Simulation summary

| compound | space group | case | method | remark | result | experiment |
|---|---|---|---|---|---|---|
| SnTeS | P2_1/c, No. 14 | - | DD-r2SCANH with spin-orbit coupling | - | calculated band gap 1.84 eV | - |
| CuHgInTe3 | I-42d, No. 122 | - | the study of doping limits (r2SCAN, against HSE06's band edges) | - | p-type doping limit above the valence-band top 0.03 eV; n-type doping limit below the conduction-band bottom 0.01 eV | - |
| Mn4FeGa | Cmmm, No. 65 | - | r2SCAN meta-GGA | - | bulk modulus 105 GPa | - |
| Zr4CuO2 | Cmcm, No. 63 | - | r2SCAN meta-GGA | - | elongation of the equilibrium shape 1.01; flatness of the equilibrium shape 1.02; share of the equilibrium shape on its main form of face 22 %; mean surface energy of the equilibrium shape 1.72 J/m²; formation energy of a 5 nm particle -1.489 eV per atom; sphericity of the equilibrium shape 0.95 | - |
| ZnAl2 | P-3m1, No. 164 | (01-11) surface | r2SCAN meta-GGA | - | work function 4.05 eV | - |
| Cr2MnFeAl2 | P4mm, No. 99 | - | r2SCAN meta-GGA | - | largest atomic moment 3.62 μB; magnetisation 0.00 T; size of the spin polarisation at Fermi level 0.00 % | - |
| LaZn11 | I4_1/amd, No. 141 | - | revTPSS | - | formation energy -0.24 eV per atom | formation enthalpy = -257 kJ/mol, or -0.222 eV per atom (give or take 0.024, at 298 K, by solution calorimetry in tin) |
| Li2BaMnV2O8 | P-3, No. 147 | - | r2SCAN+U | the magnetic order is undecided | largest atomic moment 4.22 μB; magnetisation 0.00 T; lead of parallel spins over the best other order 0.0 meV per magnetic atom | - |